Computed values

Within HSE06@PBE, a (100)-oriented ferroelectric orthorhombic ZrO₂ surface (10.6 Å thick film) is found to have a computed smallest direct gap of 5.631 eV. In experiments on bulk ZrO2 (monoclinic, P21/c), the smallest direct gap is 5.3 eV (electron energy loss spectroscopy).

Within r²SCAN+rVV10, a two-dimensional crystal of HfPtS₄ in #10 (2-layer-thick film) (remark: doubtful: the cells may differ in a second way, such as a distortion that only some of them made, so their differences needn't come from the stated change) is found to have a computed smallest direct gap of 1.473 eV.

Within HSE, a (112̄0)-oriented ordered Sn₀.₅Ge₀.₂₅Si₀.₂₅ surface in #160 (film thickness: 8.7 Å, termination: H) is found to have a computed smallest direct gap of 1.722 eV.

a (112̄0)-oriented In₂GaSbAs₂ surface in #156 (6.6 Å thick film) was studied in GGA-PBE, where its computed smallest direct gap equals 0.701 eV.

Within r²SCAN, CdHgZnTe₃ in #44 is found to have a computed smallest direct gap of 0.640 eV.

a (112̄0)-oriented ordered ZnSe₀.₂Te₀.₈ surface in #160 (6.4 Å thick film) was studied in GGA-PBEsol, where its computed smallest direct gap equals 1.810 eV.

The (110) surface of HgTe in F-43m (9.2 Å film) was studied in GGA-PBEsol, where its computed smallest direct gap equals 0.614 eV. Experiment gives bulk HgTe (F-43m) a band gap of 0 eV (a semimetal, at an unstated temperature).

Within HSE, a two-dimensional crystal of InSbSe₃ in #160 (2-layer-thick film) is found to have a computed smallest direct gap of 1.084 eV. Experiment gives bulk InSbSe3 (Pnma) a band gap of 0.92 eV (optical measurement).

IrCoSi₂ in #4 was studied in HSEsol (remark: doubtful: the gap is so narrow that the bands may be crossed or inverted), where its computed smallest direct gap equals 0.356 eV.

Within r²SCAN, a (112̄0)-oriented wurtzite MgTe surface in #186 (11.5 Å thick film) is found to have a computed smallest direct gap of 3.226 eV. Measurements on bulk MgTe (β, wurtzite, P63mc) find a band gap of 3.49 eV (direct).

Within HSE03, a sheet of ScNbP2Br2 in Pm (1 layer) is found to have a computed smallest direct gap of 1.643 eV.

Within DFT-LDA, a (100)-oriented ScInO₃ surface in #12 (11.5 Å thick film) is found to have a computed smallest direct gap of 2.421 eV.

Within HSE06@PBE, a (001)-oriented film of ZrSiO₄ (roughly 8 angstroms thick) is found to have a computed smallest direct gap of 6.321 eV.

Bi₃SbTe₆ in #6 was studied in HSE06@PBE, where its computed smallest direct gap equals 0.696 eV.

A two-dimensional crystal of ordered In₀.₅Ga₀.₅S in #160 (4-layer-thick film) was studied in DFT-LDA, where its computed smallest direct gap equals 0.792 eV.

Within HSE06@PBE, Si3C2Ge in C2221 is found to have a computed smallest direct gap of 1.004 eV.